DFT results

- MgCaSbCl (space group R-3m): DD-r2SCANH+SOC calculated lowest direct bandgap 3.091 eV
- FeLa<sub>3</sub>Sb (space group P4mm): PET-OMat-S (machine-learned potential) volume 29 Å³ per atom
- LaCo2B2 (space group Fddd): PBEsol bulk resistivity at room temperature 31 uOhm cm [measured: LaCo2B2 (I4/mmm): resistivity 70 μΩ cm (polycrystal, 300 K, DC four-probe)]
- Pd<sub>8</sub>CuCo (space group Cmmm): r2SCAN total magnetic moment per atom 0.5 Bohr magnetons per atom
- CuPtZr<sub>6</sub> (space group Pm-3): r2SCAN E<sub>f</sub> -0.3 eV per atom
- Sr3BN3 (space group P4/mmm), on the lattice of Ca3BN3: HSE06 calculated bandgap energy 1.4 eV
- In<sub>2</sub>Sc<sub>4</sub>Y<sub>2</sub>PN (space group I4/mmm): HSE06 near-Fermi-level density of states (DOS, window half-width ≈ 0.4 eV) 0.425 states/eV per atom, Hill shear modulus 59.57 GPa, Young's modulus (Voigt–Reuss–Hill average) 145.2 GPa, largest normal-mode wavenumber at the simulation cell's Brillouin-zone center 465.2 cm-1, Voigt-Reuss-Hill Poisson ratio ν<sub>VRH</sub> 0.219, polycrystalline longitudinal sound velocity 5.878 km s⁻¹
- A15 Ta3Au (space group Pm-3n), +1% uniaxial strain along [001], other dimensions held: PBEsol near-Fermi-level density of states (DOS, window half-width ≈ 0.2 eV) 1.476 states/eV per atom, ΔE vs. the undeformed cell 2.118 meV atom⁻¹, uniaxial stress (+ tensile, − compressive) 3.952 GPa
- Mo4W5 (space group P-3m1), on the lattice of Ta4W5: HSE06 near-Fermi-level density of states (DOS, window half-width ≈ 0.2 eV) 0.346 states/eV per atom
- ordered Mg<sub>0.25</sub>Cd<sub>0.5</sub>Hg<sub>0.25</sub>Se (space group Pmm2): r2SCAN CBM effective mass 0.11 m_e
- Au<sub>2</sub>Ni<sub>4</sub>MnMgN<sub>2</sub> (space group I4/mmm), -2% (100) biaxial strain: vdW-DF-cx (remark: not the ground state) calculated bandgap energy 0.0 eV
- LiSr2AgO4 (space group P4/mmm), +1.5% uniaxial strain along [001]: PBEsol calculated lowest direct bandgap 0.796 eV
- Al<sub>4</sub>TiIr<sub>2</sub> (space group R-3m): PBEsol softest optical mode frequency at q = 0 (negative if unstable) 84.99 cm-1
- SrCaCd2Sn2 (space group P3m1), on the lattice of SrCaZn2Sn2: PET-OMAD-S (machine-learned potential) softest optical mode frequency at q = 0 (negative if unstable) 81.92 cm-1
- B19 RhMo (space group Pmma): HSE06 near-Fermi-level density of states (DOS, window half-width ≈ 0.2 eV) 0.607 states/eV per atom, average Fermi velocity 6.324 10⁵ m/s
- Fe3Ni3Sb2As (space group P-6): PBEsol (remark: not the ground state) bulk modulus B<sub>0</sub> 116 GPa
- β-tungsten monoboride (space group Cmcm), uniaxial [010] strain of +1.2%: r2SCAN volume 10 Å³ per atom [measured: unstrained WB (I41/amd): volume 10.27 Å³/atom (diffraction)]
- In<sub>2</sub>CdBa<sub>2</sub>O<sub>6</sub> (space group C2/m): r2SCAN softest optical mode frequency at q = 0 (negative if unstable) -111.5 cm-1, ε<sub>∞</sub> (isotropic average) 4.474, directionally averaged long-wavelength refractive index 2.115
- ZrCdRb<sub>2</sub>O<sub>4</sub> (space group I-4): r2SCAN+D3(BJ) ε<sub>s</sub> 9
- Al2In2P3As (space group P3m1): HSE06 (remark: without LO-TO splitting) highest-frequency Γ mode without LO–TO splitting 439 cm-1
- Ir<sub>2</sub>MoTi<sub>3</sub> (space group Cmmm): HSE06 softest optical mode frequency at q = 0 (negative if unstable) 117.1 cm-1
- TlSe-type In<sub>0.5</sub>Ga<sub>0.5</sub>Te (space group I4/mcm), -2% (110) biaxial strain: PBEsol volume 28 Å³ per atom
- PdMoTiHf (space group P4mm): PBEsol softest optical mode frequency at q = 0 (negative if unstable) 102.6 cm-1, phonon contribution to the basal-plane electrical resistivity at 300 K 18.07 uOhm cm, ρ<sub>c</sub> (phonon-limited, 300 K) 24.95 uOhm cm, electron-phonon coupling strength λ 0.393, electronic mean free path at T = 300 K 7.432 nm
- NiPdMg<sub>2</sub> (space group P4/mmm): PBEsol near-Fermi-level density of states (DOS, window half-width ≈ 0.2 eV) 0.341 states/eV per atom, isotropically averaged Drude plasma energy 6.092 eV, in-plane Drude plasma frequency 5.411 eV, unscreened plasma frequency along c 7.265 eV, mean ρ<sub>0</sub> × λ over crystal directions 11.86 10⁻¹⁶ Ω m², basal-plane ρλ 15.12 10⁻¹⁶ Ω m²